Formula & Symmetry & System & Functional & Remark & Result & experiment \\
\hline
tetragonal Sr2GaSbO6 & #127 & Pb_Ga, sublattice concentration 1/4 & DFT (PBE) & - & calculated widest gap near the Fermi level 0.813 eV; calculated gap between filled and empty levels 0.000 eV & undoped Sr2GaSbO6 (I4/m): band gap 3.52 eV (powder, 295 K, diffuse reflectance) \\
monoclinic ordered Ge0.5Si2.5N4 & #6 & - & PBE0@PBE & - & calculated widest gap near the Fermi level 6.174 eV; calculated gap between filled and empty levels 6.174 eV & - \\
beta-silicon nitride & - & - & HSE06 hybrid DFT & - & calculated widest gap near the Fermi level 5.761 eV; calculated gap between filled and empty levels 5.761 eV & Si3N4 (amorphous): band gap 5.0 eV (stoichiometric) \\
rhombohedral CdInAlO4 & #160 & - & PBE0 & - & calculated widest gap near the Fermi level 3.092 eV; calculated gap between filled and empty levels 3.092 eV & - \\
monoclinic K6Si2O7 & #14 & V_O (q = 0) (site 2 of 4), 30-atom supercell & mBJ & - & calculated widest gap near the Fermi level 5.019 eV; calculated gap between filled and empty levels 5.019 eV & - \\
BiSbSeTe2 & P1 & Mg substituting for Bi (next to 1 Se and 5 Te), 1 in 6 & DFT-LDA & - & calculated widest gap near the Fermi level 0.233 eV; calculated gap between filled and empty levels 0.000 eV & - \\
wurtzite zinc selenide & - & +2% biaxial strain in the (0001) plane & DFT-LDA & - & calculated widest gap near the Fermi level 0.992 eV; calculated gap between filled and empty levels 0.992 eV & unstrained ZnSe (wurtzite, P63mc): band gap 2.8 eV (300 K, direct) \\
monoclinic La5YO9 & #8 & V_O (q = 0) (site 4 of 9), 45-atom supercell & DFT (PBEsol) & - & calculated widest gap near the Fermi level 3.215 eV; calculated gap between filled and empty levels 0.462 eV & - \\
MgCdZn2Se4 & Pm & Ga substituting for Zn (site 2 of 2), 25% Ga & rSCAN & - & calculated widest gap near the Fermi level 0.976 eV; calculated gap between filled and empty levels 0.000 eV & - \\
GaAlO3 & R32 & Sn substituting for Al, 1 in 8 & WC & - & calculated widest gap near the Fermi level 2.832 eV; calculated gap between filled and empty levels 0.000 eV & GaAlO3 (alloy, R-3c): band gap 6.45 eV (film, XPS energy-loss onset) \\
CsCl-type thallium(I) iodide & - & - & DFT-LDA & - & calculated widest gap near the Fermi level 1.164 eV; calculated gap between filled and empty levels 1.164 eV & TlI (Cmcm): band gap 2.79 eV \\
rhombohedral Li2BiNbO6 & #148 & - & WC & doubtful: the result may have an error that comes from the set-up or the analysis & calculated widest gap near the Fermi level 1.286 eV & - \\
trigonal Rb3As5O9 & #157 & - & r²SCAN0+D4 & - & calculated widest gap near the Fermi level 5.316 eV; calculated gap between filled and empty levels 5.316 eV & - \\
trigonal ordered Sn0.2Si0.8C & #156 & - & DFT (PBEsol) & - & calculated widest gap near the Fermi level 0.498 eV; calculated gap between filled and empty levels 0.498 eV & - \\
hexagonal ordered W0.75Mo0.25Se2 & #187 & V_Se (q = 0) (site 2 of 4), 36-atom supercell & HSE06@PBE & - & calculated widest gap near the Fermi level 1.180 eV; calculated gap between filled and empty levels 1.180 eV & - \\
ScBiO2S & P-6m2 & - & HSE06 hybrid DFT & - & calculated widest gap near the Fermi level 2.524 eV; calculated gap between filled and empty levels 2.524 eV & - \\
2H-MoTe2 & P63/mmc & - & r²SCAN+rVV10 & - & calculated widest gap near the Fermi level 0.809 eV; calculated gap between filled and empty levels 0.809 eV & band gap 1.0 eV (2H) \\
tetragonal InGa2N3 & #119 & C_N (next to 4 Ga), +2% biaxial strain in the (001) plane (indexed on the ordered cell), 6.67% C doping & DFT-LDA & doubtful: the moment doesn't fit the electron count, so bands are partly filled on this k-mesh & calculated widest gap near the Fermi level 0.751 eV; calculated gap between filled and empty levels 0.000 eV & - \\
rhombohedral Cs2HF & #166 & - & PBE+D3(BJ) & - & calculated widest gap near the Fermi level 3.155 eV; calculated gap between filled and empty levels 3.155 eV & - \\
anti-CdCl2-type Cs2O & R-3m & under +2% of biaxial strain in the (0001) plane & DFT (PBEsol) & - & calculated widest gap near the Fermi level 0.861 eV; calculated gap between filled and empty levels 0.861 eV & unstrained Cs2O (R-3m): band gap 2.0 eV \\
hexagonal NaPt2Se3 & #186 & - & revTPSS & - & calculated widest gap near the Fermi level 1.036 eV; calculated gap between filled and empty levels 1.036 eV & - \\
Pb2HfTiO6 & Pmm2 & neutral Hf-on-Ti antisite, 40-atom cell & DFT (PBEsol) & - & calculated widest gap near the Fermi level 2.322 eV; calculated gap between filled and empty levels 2.322 eV & - \\
CsCl-type cesium iodide & #221 & Cu_i (q = 0), 32-atom supercell & r²SCANh & - & calculated widest gap near the Fermi level 2.759 eV; calculated gap between filled and empty levels 1.150 eV; net spin moment of the cell 1 μB; largest spin moment on one atom 0.233 μB & CsI (B2 (CsCl type), Pm-3m): band gap 6.4 eV (at zero pressure) \\
orthorhombic ordered Sn0.5Si0.5O2 & #65 & V_Sn (q = 0), 24-atom supercell & DFT (PBEsol) & doubtful: the moment doesn't fit the electron count, so bands are partly filled on this k-mesh & calculated widest gap near the Fermi level 2.146 eV; calculated gap between filled and empty levels 0.000 eV & - \\
trigonal Mg2ZnO3 & #164 & - & HSE06@PBE & - & calculated widest gap near the Fermi level 4.578 eV; calculated gap between filled and empty levels 4.578 eV & - \\
rock-salt sodium fluoride & - & Na_i (q = 0), 32-atom supercell & r2SCAN meta-GGA & - & calculated widest gap near the Fermi level 6.959 eV; calculated gap between filled and empty levels 0.000 eV & undoped NaF (Fm-3m): band gap 11.5 eV \\
tetragonal aluminium phosphate & #82 & Pb_Al, 1-in-8 doping, with -1% equibiaxial strain parallel to (001) & PBE0@PBE & - & calculated widest gap near the Fermi level 4.286 eV; calculated gap between filled and empty levels 2.065 eV; net spin moment of the cell 1 μB; largest spin moment on one atom 0.196 μB & undoped AlPO4 (phase not stated): optical gap 8.1 eV \\
triclinic potassium iodate & - & Si_I (site 4 of 4), doped with 25% silicon & PBE0 & doubtful: the moment doesn't fit the electron count, so bands are partly filled on this k-mesh & calculated widest gap near the Fermi level 4.066 eV; calculated gap between filled and empty levels 0.000 eV; net spin moment of the cell 0.750 μB; largest spin moment on one atom 0.221 μB & undoped KIO3 (P1): optical gap 4.02 eV (single crystal, 298 K, optical absorption edge) \\
MgZn4O5 & R3m & N substituting for O (site 4 of 5), 20% N & r2SCAN meta-GGA & - & calculated widest gap near the Fermi level 0.209 eV; calculated gap between filled and empty levels 0.000 eV & Mg0.2Zn0.8O (wurtzite, P63mc): band gap 3.58 eV (film, 300 K, UV-Vis transmittance and reflectance) \\
trigonal ordered Mg0.5Cd0.5S & #156 & V_Mg (q = 0), 36-atom supercell & r2SCAN meta-GGA & - & calculated widest gap near the Fermi level 2.375 eV; calculated gap between filled and empty levels 0.000 eV & - \\
W3MoS2Se6 & P3m1 & - & r²SCAN+rVV10 & - & calculated widest gap near the Fermi level 0.667 eV; calculated gap between filled and empty levels 0.667 eV & - \\
monoclinic Ga2Al2SnO8 & #12 & V_Al (q = 0), 39-atom supercell & r²SCAN+D3(BJ)-ATM & - & calculated widest gap near the Fermi level 2.625 eV; calculated gap between filled and empty levels 0.565 eV & - \\